formula & space group & functional & isotropic shear modulus [GPa] & E (polycrystalline average) [GPa] & ν$_{iso}$ & elastic stiffness coefficient c$_{11}$ [GPa] & elastic stiffness coefficient c$_{12}$ [GPa] & elastic stiffness coefficient c$_{13}$ [GPa] & experiment \\
\hline
rock-salt CsH & #225 & vdW-DF3-opt2 & 7.43 & 18.0 & 0.213 & 28.4 & 1.5 & 1.5 & - \\
perovskite KMgF3 & Pm-3m & PBE+D3 & 46.1 & 114 & 0.232 & 133 & 39.4 & 39.4 & shear modulus = 48.86 GPa (perovskite, single crystal, 298 K, Hill average of single-crystal constants, ultrasonic pulse), Poisson's ratio = 0.234 (perovskite, single crystal, 298 K, Hill average of single-crystal constants, ultrasonic pulse), C11 = 138 GPa, C12 = 44.1 GPa (298 K, ultrasonic pulse superposition) \\
jacobsite (MnFe$_{2}$O$_{4}$) & - & LAK & 66.5 & 175 & 0.319 & 222 & 131 & 131 & - \\
zinc-blende ZnSe & F-43m & r2SCAN+D3 & 30.2 & 78.9 & 0.306 & 92.5 & 55.6 & 55.6 & shear modulus = 29.1 GPa, Young's modulus = 67.2 GPa (cubic), Poisson's ratio = 0.28 (zinc blende), C11 = 81 GPa (298 K), C12 = 48.8 GPa (cubic ZnS structure) \\